According to r2SCAN, Na$_2$TiTeO$_6$ [P$\bar{3}$1c] has a volume of 12.5 Å³ per atom.
At the r2SCAN+rVV10 level, Ca$_2$CdSb$_2$ [Cmc2$_1$] shows a volume of 29.3 Å³ per atom. In the lab, Ca2CdSb2 (Pnma) shows a volume of 29.25 Å³/atom (120 K, diffraction).